DFT results

lithium indium telluride LiInTe$_{2}$ [R3m], (0001) biaxial strain, ε = -1% | DFT-PBEsol (remark: doubtful: the gap is so narrow that the bands may be crossed or inverted) | theoretical smallest direct gap: 0.050 eV; vs measured: unstrained LiInTe2 (tetragonal, I-42d): band gap = 1.5 eV (direct)
MgN$_{2}$Si [R3m], (0001) biaxial strain, ε = +1.5% | PET-OMat-S+D3(BJ) (machine-learned potential) (remark: without LO-TO splitting) | highest Γ-point phonon frequency: 1025 1/cm; vs measured: unstrained MgN2Si (wurtzite-derived orthorhombic, Pna21): highest zone-centre phonon = 1026 cm⁻¹ (powder, Raman)
ordered Hf$_{0.125}$Ti$_{0.875}$Si [Pm], -1% strain applied along the [010] axis | DFT-r2SCAN | volume: 15.0 Å³/atom
InAl4P5 [R3m], +1% uniaxial strain along [0001], other dimensions held | DFT-PBE | theoretical smallest direct gap: 2.060 eV
Zr2Sn2S7Se [P3m1], at 0.5 GPa | r²SCAN+D3(BJ) | a: 3.671 Å | lattice constant c: 23.57 Å | crystallographic density D$_{x}$: 4.365 g cm⁻³ | average nearest-neighbor distance ⟨d$_{NN}$⟩: 2.573 Å | shortest Se nearest-neighbour distance: 2.680 Å | longest Se bond length in the first coordination shell: 2.680 Å
BaCaTi2O6 [P4/mmm], +1.6% uniaxial strain along [110], other dimensions held | rigid-ion Morse (force field) | strain energy E$_{s}$: 2.999 meV/atom | uniaxial stress (tension positive): 4.871 GPa
tantalum niobium bismuth oxide Ta$_{2}$NbBiO$_{10}$ [Pm] | DFT-r2SCAN | ΔE$_{f}$: -2.40 eV per atom
AgCuNiSn [F-43m] | DFT-PBEsol | ΔE$_{f}$: 0.07 eV per atom
MnFe$_{6}$Ni intermetallic [P4/mmm] | MACE-MPA-0 (machine-learned potential) (remark: without LO-TO splitting) | highest Γ-point phonon frequency: 262 1/cm
CdGe$_{2}$P$_{4}$Sn [Cm] | DFT-PBEsol | ΔE$_{f}$: 0.19 eV per atom
Al$_{2}$BGaN$_{4}$ [Pmm2] | HSE06@PBE | theoretical smallest direct gap: 3.845 eV
thortveitite (O$_{7}$Sc$_{2}$Si$_{2}$) | DFT-HSE06 | theoretical band gap: 6.34 eV
hafnium nitride Hf$_{4}$N$_{3}$ [I4/mmm] | DFT-PBE | density of states within about 0.2 eV of the Fermi energy: 0.418 states/eV per atom
GeO$_{5}$SrTi [P2$_{1}$/c], (001) biaxial strain, ε = -2.4% | rigid-ion Morse (force field) (remark: doubtful) | strain energy E$_{s}$: 10.81 meV/atom | average of the two in-plane principal stresses (tension taken as positive): -5.675 GPa
ordered Sn$_{0.5}$Si$_{2.5}$C [Cm] | GFN1-xTB (tight binding) | density of states within about 0.2 eV of the Fermi energy: 0.201 states/eV per atom
ZrSn3S8, sheet, -2.4% biaxial strain in its plane | DFT-PBEsol | conduction band minimum below the vacuum level: 5.78 eV
tungsten sulfide WS$_{2}$, 2D sheet, ε$_{biax}$ = -1% in plane | DFT-PBEsol | ionisation energy: 5.70 eV
HfReS$_{2}$Se$_{2}$ [P3m1] | PBE+D3(BJ) | density of states within about 0.4 eV of the Fermi energy: 0.438 states/eV per atom
B2 AuZn [Pm-3m] | DFT-PBE | density of states within about 0.4 eV of the Fermi energy: 0.241 states/eV per atom
indium copper oxide InCu$_{7}$O$_{4}$ [C2/m], (001) in-plane biaxial strain of +3.6%, no out-of-plane cell relaxation | DFT-PBE | theoretical smallest direct gap: 0.839 eV
cobalt silicide CoSi [Fm$\bar{3}$m] | DFT-r2SCAN | density of states within about 0.2 eV of the Fermi energy: 0.649 states/eV per atom
L10 CoPt [P4/mmm], spins alternating (100) planes | DFT (LDA) (remark: doubtful: it includes the strain energy of another functional's geometry) | total energy with respect to the ferromagnetically initialised solution: 72.64 meV per Co atom
LaZrBr2 [R3m], -1% biaxial strain in the (0001) plane | PBE+D3(BJ) | volume: 28.4 Å³/atom
hexagonal La$_{2}$O$_{3}$, (0001) in-plane biaxial strain of +3%, no out-of-plane cell relaxation | DFT-PBE | low-frequency dielectric constant: 53.3; vs measured: unstrained La2O3 (P-3m1): static permittivity = 30 (approximate)